When CsYZnSe3 (Cmcm) is calculated with an optimally tuned hybrid with spin-orbit coupling, the computed band gap is 3.71 eV. Measurements on it find a band gap of 2.29 eV (orthorhombic, single crystal, (001) face).
When Cs2MgH4 (C2/m) is calculated with DD-r2SCANH with spin-orbit coupling, the computed band gap is 6.17 eV.
When WRu4B7 (P-6m2) is calculated with r2SCAN meta-GGA, the computed band gap is 0.00 eV.
We ran r2SCAN meta-GGA on ordered Mg0.4Zn0.6Pt (Pmmm) and found that its computed band gap is 0.00 eV.
When BaS2 (I4/mcm) is calculated with HSE06 hybrid DFT, the computed band gap is 2.37 eV. Experimentally, BaS2 (C2/c) has a band gap of 2.72 eV (nanostructure, diffuse reflectance).
When TaMoSe3Cl (P3m1) is calculated with HSE06 hybrid DFT, the computed band gap is 1.03 eV.
We ran HSE06 hybrid DFT on Ga2Te3 (Cc) and found that its computed band gap is 1.35 eV. In the lab, Ga2Te3 (defect zincblende, F-43m) shows a band gap of 1.35 eV.
When V2GaC (P6_3/mmc) is calculated with r2SCAN meta-GGA, the computed band gap is 0.00 eV.
We ran HSE06 hybrid DFT on RbBiTeS (R3m) and found that its computed band gap is 2.01 eV.
We ran HSE06 hybrid DFT on ScAlF6 (P312) and found that its computed band gap is 9.22 eV.
When Ti3As (Pm-3n) is calculated with r2SCAN meta-GGA, the computed band gap is 0.00 eV.
We ran r2SCAN+rVV10 on CsP4O6Cl (P6/mmm) and found that its computed band gap is 3.72 eV.